First-principles data

According to r2SCAN meta-GGA, wurtzite-stannite Cu₂ZnGeS₄ has a volume per atom of 18.5 Å3/atom. At the two-component LDA level, Ta₂RuPtSn₂ (No. 115) shows a perfect-crystal positron annihilation lifetime of 173 ps. At the r2SCAN meta-GGA level, orthorhombic perovskite CsCaI₃ shows a net magnetic moment μ of 0.00 μB/atom. According to r²SCAN+rVV10, RhTeI (Pmmn) has a crystallographic density D_x of 6.94 g cm⁻³, a formation energy ΔE_cp relative to the most competing phases of 21 meV atom⁻¹, a cohesive energy (E_coh) of 3.66 eV/atom and an electronic density of states at the Fermi level N(E_F) of 0.26 per eV per atom. According to DFT (PBE), a (0001)-oriented Cs₂Pa₆As₉ surface (No. 162) has a surface energy γ of 0.19 J/m2. According to DFT (PBE), a (112)-oriented LaAuAl₃ surface (No. 107) has a surface energy γ of 1.11 J/m2. According to VASP (PBEsol with hybrid band edges), WS₂:Nb (N_Nb = 10^20.7 cm⁻³, T_growth = 1100 °C, anion share = 0.8) has a log₁₀ of the free-hole density n_h in cm⁻³ of 20.70, a base-10 logarithm of the equilibrium solubility in cm⁻³ of 20.50 and a chemical-potential supersaturation of 0.140 eV. At the r2SCAN meta-GGA level, Be₄TeO₇ (No. 216) shows a volume per atom of 9.1 Å3/atom. In experiments on it, the volume is 9.06 Å³/atom (diffraction). According to r2SCAN meta-GGA, a (001)-oriented MgMoO₃ surface (No. 2) has an ionization potential (IP) of 2.65 eV. At the HSE06 hybrid DFT level, 3R-MoS2 (R3m) shows a calculated energy gap of 1.42 eV. At the r²SCAN+D4 level, Zn₂SbI (No. 164) shows a formation energy of -0.21 eV/atom. According to HSE06+D3, YOCl (No. 129) has a calculated energy gap of 6.38 eV. At the DFT code (r²SCAN) level, Ge grown at 900 °C and doped with Ga to 10^19.85 cm⁻³ (remark: in holes, at the solubility limit) shows a doping limit in cm⁻³ (log10) of 20.94. According to VASP (PBEsol), ZnTe:P (N_P = 10^16.89 cm⁻³, T_growth = 450 °C, anion share = 0.31) (remark: an upper limit) has a compensating charge density (log10 of the value in cm⁻³) of 12. At the r2SCAN meta-GGA level, the (100) surface of L10 AgAu (P4/mmm) shows a workfunction of 4.67 eV. According to r2SCAN meta-GGA, Ti(SO₃)(SO₄) (No. 147) has a formation energy of -1.86 eV/atom. According to DFT (PBEsol), Tm₂Ni₄ZnIn (No. 25) has a volume per atom of 15.9 Å3/atom. According to r²SCAN+rVV10, CaCuBi (No. 194) has a net magnetic moment μ of 0.00 μB/atom. At the HSE06 hybrid DFT level, ScInO3 (Ibca) shows a calculated smallest direct gap of 4.01 eV. At the r2SCAN meta-GGA level, CrB-type ScSi shows a volume per atom of 18.1 Å3/atom. At the DFT (PBE) level, CsNi₂Si₂ (No. 139) shows a net magnetic moment μ of 0.00 μB/atom. According to r2SCAN meta-GGA, a (0001)-oriented Mg₃Au surface (No. 194) has a surface energy γ of 0.91 J/m2. At the r2SCAN meta-GGA level, CaNiGe (Pnma) shows a net magnetic moment μ of 0.00 μB/atom. At the phonons at Γ and the response to a field (r²SCAN+rVV10) level, LaTiSbO₆ (No. 149) (temperature: 300, carriers: electrons, doping: 19) shows a static dielectric constant used in AMSET of 20.8 and an effective POP energy of 55 meV.